Computed values

Zr2Ag (space group Immm) by PET-OMat-S (machine-learned potential) → V/N 21.5 Å^3/atom; vs experimental value: Zr2Ag (I4/mmm): volume = 21.08 Å³/atom (diffraction)
Ca2Mg2SiGe (space group Pmc21) by MACE-MPA-0 (machine-learned potential) → lowest ω_opt(Γ) (< 0 if imaginary) 98.33 cm-1
MgCd3SeTeS2 (space group Amm2) by r2SCAN → orientationally averaged effective hole mass (harmonic average) 0.409 m0, frequency of the highest optical mode at Γ in the computed cell 337.4 cm-1, mixing energy relative to MgCd3SeTe3 and MgCd3SeS3 in the Amm2 structure 28.05 meV atom⁻¹
V2TiSiC4 (space group P3m1), fixed Ta2TiSiC4 cell by r2SCAN → lowest ω_opt(Γ) (< 0 if imaginary) 108.1 cm-1